## CoNi₃Ag₄Cu₈ [P3m1, no. 156]
PET-OMat-S (machine-learned potential) results
volume: 13 Å³ per atom

## copper [Fm3̄m, no. 225]
SevenNet-0 (machine-learned potential) results
volume: 12 Å³ per atom
experiment: volume = 11.79 Å³/atom (293 K, diffraction)

## Al2B2PN3 [Fmm2]
PET-OMat-S (machine-learned potential) results
volume: 10 Å³ per atom

## γ-MoNi₃
MACE-MPA-0 (machine-learned potential) results
volume: 12 Å³ per atom
experiment: volume = 11.90 Å³/atom (diffraction)

## ordered Sr₀.₅Ca₀.₅BrCl [R3m, no. 160]
rev-vdW-DF2 results
volume: 29 Å³ per atom

## ordered Sn₀.₅Si₀.₅O₂ [Cmmm, no. 65]
DFT (PBEsol) results
volume: 10 Å³ per atom

## ReMoSbS2 [Pm]
MACE-MPA-0 (machine-learned potential) results
volume: 19 Å³ per atom

## mercury selenide [P3₂21, no. 154]
DFT (PBE) results
volume: 29 Å³ per atom
experiment: HgSe (F-43m): volume = 27.98 Å³/atom (diffraction)

## ordered Al₀.₂₅In₀.₅Ga₀.₂₅Te [I422, no. 97]
PET-OMat-S (machine-learned potential) results
volume: 31 Å³ per atom

## MnP-type palladium monosilicide [Pnma, no. 62]
PET-OMAD-S (machine-learned potential) results
volume: 15 Å³ per atom
experiment: volume = 14.51 Å³/atom (diffraction)

## Hg2SeS [P-4m2]
Stillinger-Weber (force field) results
volume: 27 Å³ per atom

## WHfS₄ [Imma, no. 74]
PET-OMAD-S (machine-learned potential) results
volume: 19 Å³ per atom

## In₂Al₆As₅N₃ [Pm, no. 6]
r2SCAN meta-GGA results
volume: 18 Å³ per atom

## CV₂ [P3̄m1, no. 164]
DFT (PBEsol) results
volume: 11 Å³ per atom
experiment: CV2 (Pbcn): volume = 10.99 Å³/atom (diffraction)

## Mn₂AuAl [Pmmm, no. 47]
PET-OMat-S (machine-learned potential) results
volume: 15 Å³ per atom

## MoW₂O₉ [Cmmm, no. 65]
r2SCAN meta-GGA results
volume: 15 Å³ per atom

## In₅N₂P₃ [Imm2, no. 44]
PET-OMAD-S (machine-learned potential) results
volume: 21 Å³ per atom

## Ag3In4Sb [Pm]
r2SCAN+rVV10 results
volume: 23 Å³ per atom

## 1T-tin diselenide
PBE+D3(BJ) results
volume: 25 Å³ per atom
experiment: volume = 25.73 Å³/atom (diffraction)

## Pb2SeTe [R-3m]
MACE-MPA-0 (machine-learned potential) results
volume: 33 Å³ per atom

## ordered In₀.₅Ga₀.₅As [P3m1, no. 156]
DFT (PBEsol) results
volume: 25 Å³ per atom

## orthorhombic ruthenium diboride
PET-OMAD-S (machine-learned potential) results
volume: 9 Å³ per atom
experiment: volume = 8.97 Å³/atom (diffraction)

## ordered Ge₀.₅Si₁.₅CN₄ [Pm, no. 6]
DFT (PBEsol) results
volume: 9 Å³ per atom

## zirconium germanate [P2₁/c, no. 14]
MACE-MPA-0 (machine-learned potential) results
volume: 11 Å³ per atom
experiment: ZrGeO4 (I41/a): volume = 10.41 Å³/atom (diffraction)